Simulation summary

CoPTe in Pca21, (100) surface, 5.8 Å film | GGA-PBEsol (remark: doubtful: the gap is so narrow that the bands may be crossed or inverted) | calculated minimum vertical band gap 0.162 eV
In2AlP3(0 1 0) surface in Cm, 6.1 Å film | HSE | calculated minimum vertical band gap 1.387 eV
Zn3SeTe2 in Cc | DFT-LDA | calculated minimum vertical band gap 0.921 eV
ordered Cd0.5Hg0.5Te in I-42d | HSE | calculated minimum vertical band gap 0.690 eV
Sr2BeP2(1 0 0) surface in Cmc2_1, 7.9 Å film | HSEsol+SOC | calculated minimum vertical band gap 1.506 eV
Li2ZrO3 in Cmmm, (100) surface, 8.4 Å film | GGA-PBEsol | calculated minimum vertical band gap 4.355 eV; vs measured: bulk Li2ZrO3 (C2/c): smallest direct gap 5.5 eV (powder, UV-vis diffuse reflectance)
Lu2O3 in R-3c, (0001) surface, 7.4 Å film | HSE | calculated minimum vertical band gap 3.693 eV; vs measured: bulk Lu2O3 (Ia-3): band gap 5.5 eV (optical edge)
ordered LiBa0.5Sr0.5Sb(11-20) surface in P-3m1, 9.7 Å film | HISS | calculated minimum vertical band gap 1.691 eV
Na2Li2PbSb2 in R-3m | HISS+SOC | calculated minimum vertical band gap 1.079 eV | hole effective mass (harmonic mean over directions) 0.463 m0
Cu2ZnO3(1 0 0) surface in Pmmn, 3.9 Å film | r²SCAN | calculated minimum vertical band gap 0.319 eV
Ca2PbI6 in P-31m, sheet, 2 layers | HISS+SOC | calculated minimum vertical band gap 3.591 eV
cadmium selenide in Pmmn | HISS | calculated minimum vertical band gap 1.935 eV; vs measured: CdSe (hexagonal, P63mc): band gap 1.7 eV